Calculated properties

Calculations on Sr2PbO4-type Cd2SnO4 with PBE yield a theoretical density of 7.264 g cm⁻³, a mean NN distance of 2.162 angstrom, an a-axis length of 5.661 angstrom, a c lattice constant of 3.248 angstrom and a mean Cd-site bond distance (CN = 6) of 2.380 angstrom. When Cd2SnO4 (Pbam) is measured, a = 5.546, b = 9.888, c = 3.193 Å (diffraction, on the paper's own axes).

With PBE+D3(BJ), we obtain for BiSbSe3 (P21/m, no. 11) a theoretical density of 6.927 g cm⁻³ and a mean NN distance of 2.825 angstrom.

With PBEsol, we obtain for YGa2N3 (Immm, no. 71) a theoretical density of 6.681 g cm⁻³, a mean NN distance of 2.124 angstrom, an a-axis length of 3.115 angstrom, a lattice parameter b of 4.662 angstrom, a c lattice constant of 9.254 angstrom and a mean Ga-site bond distance (CN = 6) of 2.200 angstrom.

With PBEsol, we obtain for CoTe (P63/mmc, no. 194) a theoretical density of 9.118 g cm⁻³, a mean NN distance of 2.590 angstrom, an a-axis length of 3.876 angstrom, a c lattice constant of 5.221 angstrom and a mean Co-site bond distance (CN = 8) of 2.596 angstrom. When it is measured, the density is 8.77 g/cm³ (B8) and a = 3.886, c = 5.36 Å (NiAs type).